trigonal selenium (P3221, trigonal) | r²SCAN0 | ε(0) 5.8 [measured: static permittivity 8.5 (hexagonal, 300 K)]
spinel cadmium chromium sulfide (Fd-3m, cubic) | PBE+U | ε(0) 11.7 [measured: static permittivity 9.66 (spinel, 79 K)]
Dy-211 (BaDy2CuO5) | PBE+D3 | ε(0) 20.8 [measured: static permittivity 14.9 (ceramic, microwave frequency)]
strontium gallate (SrGa2O4) (P21/c, monoclinic) | B3LYP | ε(0) 10.3 [measured: static permittivity 9.2 (ceramic, microwave frequency, sintered at 1275 C)]
NaBa4Sb3O12 (Im-3m) | r²SCANh | ε(0) 22.3 [measured: static permittivity 14.8 (cubic, at 1 MHz)]
Sr(NO3)2 (Pa-3) | BLYP | ε(0) 7.6 [measured: static permittivity 5.33 (292 K, at 200 kHz)]
CaTa2O6 (Pnma) | PBEsol | ε(0) 39.4 [measured: CaTa2O6 (phase not stated): static permittivity 21.2 (microwave dielectric ceramic)]
orthorhombic antimony(III) selenide | PBE | ε(0) 64.7 [measured: static permittivity 110 (at 10 GHz, approximate)]
lithium orthoborate (Li3BO3) (P21/c, monoclinic) | r²SCANh | ε(0) 6.5 [measured: static permittivity 5 (ceramic, approximate value, microwave frequency)]
chalcopyrite AGS (I-42d, tetragonal) | HSE06+D3 | ε(0) 8.2 [measured: static permittivity 8.41 (average over crystal directions)]
γ-cuprous bromide | B3LYP | ε(0) 7.7 [measured: static permittivity 8 (zincblende, at 3 MHz)]
LiMgVO4 (Cmcm, orthorhombic) | HSE06+D3 | ε(0) 8.7 [measured: static permittivity 9.1 (microwave dielectric measurement)]
β-CdP2 (P43212) | r2SCAN | ε(0) 10.6
calcia (CaO) | r²SCANh | ε(0) 13.4 [measured: static permittivity 11.1 (infrared dielectric response)]
rhombohedral LN (R3c, rhombohedral) | revPBE | ε(0) 34.7 [measured: static permittivity 28 (single crystal, along polar axis)]
lithium iodide (LiI) (Fm-3m, cubic) | r²SCAN+D3 | ε(0) 15.1 [measured: static permittivity 16.85]
orthorhombic tin(II) selenide (Pnma, orthorhombic) | LDA | ε(0) 59.7 [measured: static permittivity 45 (orthorhombic, distorted NaCl)]
Ba(N3)2 (P21/m) | r²SCAN0 | ε(0) 6.8 [measured: static permittivity 7.7]
hexagonal perovskite Ba5Nb4O15 | r2SCAN | ε(0) 69.1 [measured: static permittivity 42 (powder, microwave dielectric resonator)]
gallium(III) phosphide (GaP) | B3LYP | ε(0) 11.5 [measured: static permittivity 11.11 (zinc blende, 300 K)]
CoTa2O6 (P42/mnm) | r²SCAN+U, with HSE06's ε∞ | ε(0) 30.6 [measured: static permittivity 29 (microwave dielectric measurement)]
Bi4O3(BO3)2 (P21/c, monoclinic) | LDA | ε(0) 30.1
indium(I) iodide (InI) (Cmcm, orthorhombic) | r²SCAN+D3 | ε(0) 46.3 [measured: static permittivity 25.7]
rock-salt europium(II) telluride | HSEsol | ε(0) 12.0 [measured: static permittivity 8.23]
lithium gallium oxide (LiGaO2) (Pna21, orthorhombic) | PBEsol | ε(0) 7.1 [measured: static permittivity 8.5 (for longitudinal-wave transducer element)]
calcite calcium carbonate (R-3c, rhombohedral) | r²SCANh | ε(0) 8.2 [measured: static permittivity 8 (calcite, 300 K)]
spinel disodium tungstate | r²SCAN0 | ε(0) 5.6 [measured: static permittivity 5.6 (powder, microwave dielectric measurement at 13.1 GHz)]
Bi12GeO20 (I23, cubic) | r²SCAN+D3 | ε(0) 34.1 [measured: static permittivity 40 (unclamped)]
zinc-blende ZnS (F-43m) | HSE06+D3 | ε(0) 7.9 [measured: static permittivity 8.3 (β)]
perovskite gadolinium scandate | PBE+D3 | ε(0) 28.6 [measured: static permittivity 23.8 (capacitance at room temperature)]
BaHo2ZnO5 (Pnma, orthorhombic) | r²SCAN0 | ε(0) 17.2 [measured: static permittivity 17.2 (ceramic, at 9.8 GHz)]
lithium fluoride (LiF) | r2SCAN | ε(0) 8.5 [measured: static permittivity 8.9 (cubic)]